Compound, Symmetry, Functional, Remark, Theoretical band gap [eV], measured
MnAl3, I4/mmm, r2SCAN meta-GGA, -, 0.00, "MnAl3 (phase not stated): band gap = 0 eV (metallic, no gap)"
BeAl2SiN4, I-4, r2SCAN meta-GGA, -, 4.04, -
Ti2MoTl, P4/mmm, r2SCAN meta-GGA, -, 0.00, -
Sr3Al3N5, P-1, GW (G0W0@HSE06), -, 4.05, -
Na2H4Te2O7, P-1, r2SCAN meta-GGA, -, 4.17, -
Cs2Mn3S4, Ibam, HSE06 hybrid DFT, -, 3.47, -
Sr2CaTi3O9, P4/mmm, G0W0 with spin-orbit coupling, -, 3.68, -
Lu5Si3, P63/mcm, r2SCAN meta-GGA, -, 0.00, -
SrLu2O4, Pnma, r2SCAN meta-GGA, -, 4.07, -
Bi2GeTe4, R-3m, r²SCAN+rVV10, without spin-orbit coupling, 0.79, band gap = 0.2 eV
Ba4OCl6, P63mc, HSE06 hybrid DFT, -, 5.91, -
Rb2SnO2, P212121, HSE06 hybrid DFT, -, 3.02, -